Calculated properties

Al4Sb3Se in Cmmm; BEEF-vdW; mean atomic volume: 23.3 Å³ per atom
YGe$_{2}$ in I4$_{1}$/amd, +1% biaxial strain in the (001) plane; PBEsol; mean atomic volume: 21.4 Å³ per atom
Ga$_{5}$N$_{2}$PSb$_{2}$ in R3m, at 7.5 GPa; PET-OMat-S (machine-learned potential); mean atomic volume: 17.3 Å³ per atom
In2Ga3Al3Sb8 in P3m1; PET-OMat-S (machine-learned potential); mean atomic volume: 31.7 Å³ per atom
CoNi4Al5 in P3m1, at 2 GPa; r²SCAN (remark: doubtful); mean atomic volume: 12.4 Å³ per atom
Pd6BiTe2 in I4mm; PET-MAD-S 1.6 (machine-learned potential); mean atomic volume: 19.7 Å³ per atom
Hg$_{2}$Zn$_{4}$S$_{5}$Se in P3m1; PET-OMat-S (machine-learned potential); mean atomic volume: 22.9 Å³ per atom
TlGeTe$_{3}$ in P-31m; rev-vdW-DF2; mean atomic volume: 31.7 Å³ per atom
Pt$_{3}$Rh$_{5}$ in I-4m2; r²SCAN; mean atomic volume: 14.3 Å³ per atom
La$_{2}$RbTlO$_{4}$ in P-6m2; OFR2; mean atomic volume: 19.0 Å³ per atom
Mn5B2 in C2/c; PBEsol; mean atomic volume: 9.1 Å³ per atom
WMoTa$_{2}$N$_{2}$ in P2$_{1}$/m; PBEsol; mean atomic volume: 12.2 Å³ per atom
K2PtCl6 in P4/mnc; PET-OMAD-S (machine-learned potential); mean atomic volume: 25.7 Å³ per atom; vs measured: K2PtCl6 (Fm-3m): volume = 24.95 Å³/atom (8 K, diffraction)
Mo$_{2}$V$_{3}$ in R-3m, -3% uniaxial strain along [11-20]; PET-OMat-S (machine-learned potential); mean atomic volume: 14.3 Å³ per atom
ZnNaCs$_{2}$F$_{6}$ in Fm-3m, -0.5% biaxial strain in the (111) plane; r2SCAN+SOC; mean atomic volume: 16.4 Å³ per atom
rock-salt hafnium nitride in Fm-3m, +2.4% uniaxial strain along [111]; PBEsol; mean atomic volume: 11.5 Å³ per atom; vs measured: unstrained HfN (Fm-3m): volume = 11.53 Å³/atom (diffraction)